First-principles data

Formula; Space group; Case; measured; Functional; Remark; Result
Sn2S3; P21/m; -; Sn2S3 (Pnma): band gap = 1.15 eV (powder, optical measurement); rSCAN; -; calculated band gap 0.54 eV
Nb3Si2; P4/mbm; Ca substituting for Nb (6-fold site), 1 in 18; -; DFT-LDA; -; density of states within about 0.4 eV of the Fermi level 0.541 states/eV per atom
V4InC2As; P-6m2; -; -; SOGGA; -; density of states within about 0.4 eV of the Fermi level 0.606 states/eV per atom
ZrCoGa; P-62m; (10-10) surface, 19.8 Å film; -; PET-MAD-S 1.6 (machine-learned potential); -; surface energy 2.05 J/m2
monoclinic ZrCu7Al5; C2; neutral Cu-on-Al antisite defect (next to 4 Al, 6 Cu and 2 Zr), 26-atom supercell, referenced to the pure elements; -; PET-OMAD-S (machine-learned potential); -; formation energy 0.68 eV
monoclinic Y6BiSe5; C2/m; neutral Se vacancy defect (site 1 of 3), 36-atom supercell, referenced to the pure elements; -; HSE06 hybrid DFT; doubtful: it includes the strain energy of another functional's geometry; formation energy 4.11 eV
monoclinic Ti4CrCN4; C2/m; neutral C-on-N antisite defect (next to 2 Cr and 4 Ti), 30-atom supercell, referenced to the pure elements; -; r2SCAN meta-GGA; "not the ground state; doubtful: it includes the strain energy of another functional's geometry"; formation energy 1.81 eV
orthorhombic HfWTi2O8(010) surface; Cmmm; 10.0 Å thick film; -; r²SCAN+D3(BJ)-ATM; -; work function 4.11 eV
IrCuAl2; Cmme; -; -; r²SCAN+SOC; -; density of states within about 0.4 eV of the Fermi level 0.088 states/eV per atom
tetragonal VAu3(110) surface; P4/nmm; 6.6 Å thick film; -; GGA-PBEsol; -; surface energy 1.40 J/m2
NaAgC2; P4/mmm; -; -; r2SCAN meta-GGA; -; "shear modulus (Hill average) 20.24 GPa; Young's modulus (Hill average) 52.31 GPa; elastic constant C11 44.38 GPa; elastic constant C12 13.93 GPa; elastic constant C13 4.19 GPa; elastic constant C33 373.6 GPa"
tetragonal Cu2InGaSe4; I-42m; substitutional Ge on the Ga site, on 1 of 4 sublattice sites; -; r2SCAN meta-GGA; -; substitution energy 1.73 eV